Computed values

1. Ir3V2O10 (space group P4_2/mnm): r2SCAN atomic volume 10.3 Å3/atom
2. Y2CuO4 (space group Cmce): HSE06 atomic volume 12.5 Å3/atom
3. MgCoPdO3 (space group C2/c): r2SCAN+U atomic volume 10.0 Å3/atom
4. Sr2ZrSe4 (space group P2_1/c): r2SCAN atomic volume 28.0 Å3/atom
5. Ca2TiTcO6 (space group P2_1/c): r2SCAN atomic volume 11.4 Å3/atom
6. BiSnF5 (space group Pbca): r2SCAN+rVV10 atomic volume 15.2 Å3/atom
7. ZrVP (space group P-62m): r2SCAN atomic volume 15.5 Å3/atom [experiment: ZrVP (Pnma): volume = 15.39 Å³/atom (diffraction)]
8. ScW2Re2C4 (space group P3m1): r2SCAN atomic volume 11.0 Å3/atom
9. RbMgScF6 (space group Imma), non-spin-polarized: r2SCAN+rVV10 atomic volume 15.8 Å3/atom
10. BaGeO2(SO4) (space group P-1): r2SCAN atomic volume 14.8 Å3/atom
11. CaAlGe3 (space group P-3m1): r2SCAN atomic volume 22.5 Å3/atom
12. MnCoNiSi (space group F-43m): r2SCAN atomic volume 11.4 Å3/atom